{"compound": "monoclinic FeLi₂P₄O₁₂", "space_group": "Pc", "method": "r2SCAN+U", "remark": "the magnetic order is undecided", "maximum local magnetic moment [μ_B]": 3.43, "magnetization [T]": 0.00, "E(lowest non-FM order) − E(FM) [meV per magnetic atom]": 0.0}
{"compound": "Ga2Mo4O9", "space_group": "P-3", "method": "r2SCAN+U", "maximum local magnetic moment [μ_B]": 1.72, "magnetization [T]": 0.00, "E(lowest non-FM order) − E(FM) [meV per magnetic atom]": -273}
{"compound": "triclinic MnYbSiO₅", "space_group": "P1̄", "method": "r2SCAN", "remark": "the magnetic order is undecided", "maximum local magnetic moment [μ_B]": 3.12, "magnetization [T]": 0.07, "E(lowest non-FM order) − E(FM) [meV per magnetic atom]": -11}
{"compound": "triclinic SnCoF₄", "space_group": "P1̄", "method": "r2SCAN+U+rVV10", "maximum local magnetic moment [μ_B]": 2.62, "magnetization [T]": 0.00, "E(lowest non-FM order) − E(FM) [meV per magnetic atom]": -5.4}
{"compound": "monoclinic CuSc₂O₆Te", "space_group": "Pc", "method": "r2SCAN+rVV10", "remark": "the magnetic order is undecided", "maximum local magnetic moment [μ_B]": 0.65, "magnetization [T]": 0.00, "E(lowest non-FM order) − E(FM) [meV per magnetic atom]": -2}
{"compound": "CoF2", "space_group": "Pa-3", "experiment": "CoF2 (P42/mnm): ordered moment = 2.57 μB (for Co, at a low temperature)", "method": "r2SCAN+U", "maximum local magnetic moment [μ_B]": 2.66, "magnetization [T]": 0.00, "E(lowest non-FM order) − E(FM) [meV per magnetic atom]": -15}
{"compound": "FeSbO3", "space_group": "Cmc21", "method": "r2SCAN+U", "maximum local magnetic moment [μ_B]": 3.79, "magnetization [T]": 0.00, "E(lowest non-FM order) − E(FM) [meV per magnetic atom]": -144}
{"compound": "Ni3VO5", "space_group": "P-1", "method": "r2SCAN+U", "remark": "the magnetic order is undecided", "maximum local magnetic moment [μ_B]": 1.70, "magnetization [T]": 0.26, "E(lowest non-FM order) − E(FM) [meV per magnetic atom]": -44}
{"compound": "CsFeMoO5", "space_group": "P31", "method": "r2SCAN", "maximum local magnetic moment [μ_B]": 3.47, "magnetization [T]": 0.00, "E(lowest non-FM order) − E(FM) [meV per magnetic atom]": -318}
{"compound": "La2TbTiO6", "space_group": "Pmn21", "method": "r2SCAN+U", "remark": "4f moments left out", "maximum local magnetic moment [μ_B]": 0.66, "magnetization [T]": 0.00, "E(lowest non-FM order) − E(FM) [meV per magnetic atom]": -20}
{"compound": "rhombohedral Ir₅NiCo₄", "space_group": "R3m", "method": "r2SCAN", "remark": "the magnetic order is undecided", "maximum local magnetic moment [μ_B]": 2.14, "magnetization [T]": 0.00, "unsigned degree of spin polarisation at EF [%]": 0.00, "E(lowest non-FM order) − E(FM) [meV per magnetic atom]": -6}
{"compound": "cubic InPdCoZr", "space_group": "F4̄3m", "method": "PBEsol", "maximum local magnetic moment [μ_B]": 1.07, "magnetization [T]": 0.00, "unsigned degree of spin polarisation at EF [%]": 0.00, "E(lowest non-FM order) − E(FM) [meV per magnetic atom]": -35}
{"compound": "rhombohedral VRhS₃", "space_group": "R3c", "method": "r2SCAN+rVV10", "maximum local magnetic moment [μ_B]": 1.61, "magnetization [T]": 0.28, "unsigned degree of spin polarisation at EF [%]": 100, "E(lowest non-FM order) − E(FM) [meV per magnetic atom]": 15}
{"compound": "triclinic IrCoO₃", "space_group": "P1̄", "method": "r2SCAN+U", "maximum local magnetic moment [μ_B]": 2.53, "magnetization [T]": 0.00, "E(lowest non-FM order) − E(FM) [meV per magnetic atom]": -14}
{"compound": "PtN2O7", "space_group": "Pc", "method": "r2SCAN+rVV10", "maximum local magnetic moment [μ_B]": 0.56, "magnetization [T]": 0.00, "E(lowest non-FM order) − E(FM) [meV per magnetic atom]": -20}
{"compound": "tetragonal Co₅Cu₄Se₈", "space_group": "P4/mmm", "method": "r2SCAN", "remark": "the magnetic order is undecided", "maximum local magnetic moment [μ_B]": 1.94, "magnetization [T]": 0.08, "unsigned degree of spin polarisation at EF [%]": 7}